{"formula": "Mn₃Zn₂O₈", "sg": "P6₃mc", "xc": "HSE", "atomic volume [Å3/atom]": 10}
{"formula": "SrTaO3", "sg": "Pnma", "xc": "r²SCAN", "atomic volume [Å3/atom]": 13}
{"formula": "Cu₁₁Ni₄Co", "sg": "R3m", "xc": "r²SCAN", "atomic volume [Å3/atom]": 11}
{"formula": "rocksalt ZrC", "xc": "r²SCAN", "atomic volume [Å3/atom]": 13, "measured": "volume = 12.98 Å³/atom (298 K, diffraction)"}